Calculated properties

At the HSE06 level, Sr7CuPd8F48 in P-1 shows a volume per atom of 16.2 Å³ per atom. According to r²SCAN+rVV10, CdZn<sub>3</sub>CrON<sub>4</sub> in P1, no. 1 has a volume per atom of 11.9 Å³ per atom. According to r²SCAN+rVV10, PbSnNb2S4 in P-3m1 has a volume per atom of 21.3 Å³ per atom. At the r²SCAN+rVV10 level, SnICl in Pca2<sub>1</sub>, no. 29 shows a volume per atom of 32.5 Å³ per atom. According to PBEsol, SrGeN<sub>2</sub> in I-42d, no. 122 has a volume per atom of 14.2 Å³ per atom. According to r2SCAN, Hg3Ga2S6 in C2 has a volume per atom of 23.8 Å³ per atom. According to r2SCAN, CsMg4Ga4AlTe12 in P1 has a volume per atom of 34.1 Å³ per atom. At the r2SCAN level, La<sub>2</sub>RuSi<sub>3</sub> in Fmmm, no. 69 shows a volume per atom of 21.8 Å³ per atom. At the r2SCAN level, Ti<sub>10</sub>Sn<sub>2</sub>C<sub>9</sub> in P-3m1, no. 164 shows a volume per atom of 11.8 Å³ per atom. At the r2SCAN level, ScHfW<sub>3</sub>C<sub>5</sub> in Pmm2, no. 25 shows a volume per atom of 11.0 Å³ per atom. At the HSE06 level, beta-ZrMo<sub>2</sub>O<sub>8</sub> shows a volume per atom of 13.1 Å³ per atom. Experiment gives ZrMo2O8 (C2/c) a volume of 13.00 Å³/atom (diffraction). At the r2SCAN level, Ag<sub>2</sub>ZnGeSe<sub>2</sub>S<sub>2</sub> in C2, no. 5 shows a volume per atom of 23.1 Å³ per atom. At the HSE06 level, CaB<sub>2</sub>C<sub>2</sub> in Pbam, no. 55 shows a volume per atom of 10.9 Å³ per atom. According to r2SCAN, K<sub>2</sub>Pt<sub>8</sub>Zn in R-3m, no. 166 has a volume per atom of 17.6 Å³ per atom. At the r²SCAN+rVV10 level, monoclinic PbCdI4 in #14 shows a volume per atom of 41.8 Å³ per atom. According to r2SCAN, Mg2Fe3Ni9P7 in P-6 has a volume per atom of 11.9 Å³ per atom. At the r2SCAN level, Ir2AgAs2Cl in I4/mmm shows a volume per atom of 21.4 Å³ per atom. At the r²SCAN+rVV10 level, LaCu3 in P21/m shows a volume per atom of 17.3 Å³ per atom. According to r2SCAN, ScIr<sub>3</sub>B in Pm-3m, no. 221 has a volume per atom of 14.0 Å³ per atom. As measured, it has a volume of 12.79 Å³/atom (diffraction). According to r2SCAN, BeZn5P4 in Pmmn has a volume per atom of 17.4 Å³ per atom. At the r²SCAN+rVV10 level, AgIn<sub>3</sub>As<sub>2</sub>S<sub>2</sub> in P-4m2, no. 115 shows a volume per atom of 26.1 Å³ per atom. According to r2SCAN, Mg<sub>2</sub>Zr<sub>3</sub>Sn<sub>3</sub>N in P6<sub>3</sub>/mcm, no. 193 has a volume per atom of 19.5 Å³ per atom. According to r2SCAN, CaNi<sub>2</sub>Rh<sub>3</sub> in P6/mmm, no. 191 has a volume per atom of 15.5 Å³ per atom. According to r2SCAN, PdB in Cmcm, no. 63 has a volume per atom of 10.4 Å³ per atom.